Computed values

When MgNiS2 in Fd-3m is calculated with PET-OMat-S (machine-learned potential), the ΔH_f is -0.71 eV atom⁻¹. We ran rev-vdW-DF2 on MnBi2Te4 in R-3m (+3% biaxial strain in the (0001) plane) and found that its lattice parameter a is 4.448 Å, its c is 39.66 Å, its density ρ is 7.210 g/cc, its mean nearest-neighbour distance is 3.027 Å, its minimum distance from Bi to its nearest neighbors is 3.081 Å and its longest Bi bond length in the first coordination shell is 3.317 Å. In experiments on unstrained MnBi2Te4 (R-3m), a = 4.331, c = 40.915 Å (powder X-ray diffraction refinement). We ran PBE+D3 on In2GaP3 in Imm2 and found that its electron effective mass is 0.06 m_e. When Al4As3PO16 in I-4 (uniaxial strain ∥ [001]: -1.5%) is calculated with HSE06@PBE, the calculated bandgap is 6.33 eV. When GeSi9 in R3m (uniaxial strain ∥ [1-100]: +1%) is calculated with GFN1-xTB (tight binding), the electron effective mass is 0.34 m_e. When PtGaAl in R-3m is calculated with LAK, the electronic density of states near the Fermi level (within about 0.2 eV) is 0.359 states/eV per atom. When HfTi3Si4 in Pmmm (ε_biax = -0.5% in the (010) plane) is calculated with PET-MAD-S 1.6 (machine-learned potential), the E_strain is 0.479 meV per atom and the average in-plane stress (tensile positive) is -1.013 GPa. We ran PW91 on NbMnCoAl in F-43m (-0.5% biaxial strain in the (001) plane) (remark: without LO-TO splitting) and found that its ω_max(Γ) is 326 cm-1. When TiNbCN in R3m is calculated with revTPSS, the electronic density of states near the Fermi level (within about 0.2 eV) is 0.331 states/eV per atom and the average Fermi velocity is 6.514 10⁵ m/s. We ran Vashishta (force field) on InP (ε_biax = +1% in the (001) plane) and found that its E_strain is 1.470 meV per atom and its average in-plane stress (tensile positive) is 0.924 GPa. We ran vdW-DF on SnCdO2 in P4mm and found that its electron effective mass is 0.60 m_e. When Al3GaP4 in Cm (uniaxial strain ∥ [010]: +2.4%) is calculated with DFT-PBEsol, the ε(0) is 11.3. We ran MACE-MPA-0 (machine-learned potential) on Na5InGe2 in P21/m (uniaxial strain ∥ [100]: -0.8%) and found that its atomic volume is 28.3 Å³/atom. We ran DFT (LDA) on ScCd3Ag4 in Im-3m and found that its N(E_F) is 0.514 states/eV per atom. We ran HSE06@PBE on PbFCl-type CaFCl and found that its calculated bandgap is 7.39 eV. We ran CHGNet 0.3.0 (machine-learned potential) on La2TiNiO6 in P4/mmm and found that its lowest q = 0 optical phonon frequency ν_opt (minus sign if imaginary) is -27.56 cm-1.